DFT results

crystal & space group & system & lab value & theory & remark & result \\
\hline
Mn2NiNb2O8 & C2/c & - & - & r2SCAN meta-GGA & - & magnetic moment 0.00 Bohr magnetons per atom \\
KYZr2O6 & P4/mmm & on the lattice of KLaZr2O6 & - & DFT (PBEsol) & - & mean distance to the closest neighbouring atom 2.209 angstrom; Y-site bond length averaged over the 12 nearest neighbours 2.737 angstrom \\
Cs2SiCl2F4 & I4/mmm & -1% biaxial strain in the (110) plane & - & r2SCAN meta-GGA & - & V/N 22.2 Å³ per atom \\
HfTa$_3$C$_4$ & Pm-3m & at 7.5 GPa & - & vdW-DF-cx & - & min. optical phonon freq. at Γ (imag. as negative) 155.9 cm^-1 \\
La$_2$ScAlO$_6$ & P4/mbm & - & - & SevenNet-0 (machine-learned potential) & - & V/N 12.2 Å³ per atom \\
wurtzite MgO & - & +3.6% shear strain between [1-100] and [0001] & unstrained MgO (phase not stated): band gap 7.8 eV (bulk value, approximate) & PBEsol+D3 & - & calculated bandgap 3.18 eV \\
MnRu2Co & P3m1 & - & - & r2SCAN meta-GGA & doubtful: it includes the strain energy of another functional's geometry & enthalpy of formation 0.20 eV per atom \\
SrSnZr$_2$O$_6$ & P4/mmm & - & - & mBJ & - & calculated smallest direct gap 3.765 eV \\
Nb$_5$Al$_2$C$_3$ & R-3m & +1.5% biaxial strain in the (0001) plane & - & DFT (PBEsol) & - & lattice parameter a 3.139 angstrom; c 48.79 angstrom; density 6.633 g/cm³; mean distance to the closest neighbouring atom 2.316 angstrom; minimum first-shell coordination distance d$_{min}$ of C 2.170 angstrom; maximum distance from C to its first-shell neighbors 2.235 angstrom \\
W5Ge3 & P63/mcm & +0.5% biaxial strain in the (10-10) plane & - & DFT (PBEsol) & - & V/N 15.2 Å³ per atom \\
CuInF2Cl2 & P4mm & - & - & DFT-LDA & doubtful: it relaxed to a cell whose proportions differ from the given one's by over 8% & electronic DOS in a window of about ±0.2 eV centered on the Fermi energy 0.253 states/eV per atom \\
Ta$_5$N$_6$ & P6$_3$/mcm & +3% biaxial strain in the (10-10) plane & - & DFT (PBEsol) & - & calculated bandgap 0.00 eV \\
SnGeBi$_4$S$_8$ & C2/m & - & - & DFT-LDA & - & electron band mass 0.21 m_e \\
A7 Sb & - & - & volume 30.20 Å³/atom (diffraction) & PW91 & - & V/N 31.9 Å³ per atom \\
CoNi & Fd-3m & - & - & revTPSS & doubtful: it includes the strain energy of another functional's geometry & total energy with respect to the R-3m-ordered phase 0.351 meV per atom \\
ThNi$_2$ & P6/mmm & - & - & r2SCAN meta-GGA & - & enthalpy of formation -0.37 eV per atom \\
CdBr$_2$ & - & 2D form & - & DFT (PBEsol) & - & enthalpy of formation -1.01 eV per atom \\
AsNbO4 & Pna21 & +2.4% uniaxial strain along [001] & - & DFT (PBEsol) & - & maximum distance from Nb to its first-shell neighbors 2.268 angstrom; mean strain normal to the load axis -0.343 % \\
NbMnCo & Amm2 & - & - & DFT (PBE) & - & magnetic moment 0.15 Bohr magnetons per atom \\
In4Te2SeS & - & sheet, +1.5% uniaxial strain along a shortest lattice vector, other dimensions held & - & DFT (PBEsol) & - & calculated smallest direct gap 0.937 eV \\
Sn$_3$SSe$_5$ & P3m1 & - & - & DFT-LDA & doubtful: it includes the strain energy of another functional's geometry & enthalpy of formation -0.39 eV per atom \\
Hg$_3$AsSe$_4$I & - & 2D form & - & DFT-LDA & doubtful & CBM depth below vacuum 3.61 eV \\
Ce2ZrO6 & P-3m1 & -0.8% biaxial strain in the (0001) plane & - & DFT (PBE) & without LO-TO splitting & highest optical phonon frequency at Γ 535 cm^-1 \\
Mg$_2$SnSiO$_6$ & R3 & +1.5% biaxial strain in the (0001) plane & - & PBEsol+D3(BJ) & - & calculated smallest direct gap 3.522 eV \\
Ti$_2$PtPdSi$_4$ & Pm & -2.4% biaxial strain in the (100) plane & - & revPBE & - & electronic DOS in a window of about ±0.2 eV centered on the Fermi energy 0.461 states/eV per atom \\
Sm2TiAlO6 & R-3 & - & - & SevenNet-0 (machine-learned potential) & - & V/N 11.4 Å³ per atom \\
ordered Hf$_{0.6}$Ti$_{0.4}$N & Immm & - & - & PET-OMat-S (machine-learned potential) & - & min. optical phonon freq. at Γ (imag. as negative) 107.9 cm^-1 \\
Fe2Co2Ni & R3m & - & - & DFT (PBEsol) & doubtful & electronic DOS in a window of about ±0.2 eV centered on the Fermi energy 1.078 states/eV per atom \\
ordered Hf$_{0.5}$Zr$_{0.5}$N & P-6m2 & - & - & DFT (PBEsol) & - & lattice parameter a 3.145 angstrom; c 5.416 angstrom; density 10.66 g/cm³; mean distance to the closest neighbouring atom 2.260 angstrom \\
ordered Ga$_{0.75}$Al$_{0.25}$As & P-4m2 & - & - & PET-OMAD-S (machine-learned potential) & without LO-TO splitting & highest optical phonon frequency at Γ 368 cm^-1 \\
ordered CsCl$_{0.5}$I$_{0.5}$ & R-3m & - & - & HSE06@PBE & - & calculated smallest direct gap 5.169 eV \\
SiS2 & - & sheet & - & PBE+SOC & - & VBM depth below vacuum 5.51 eV \\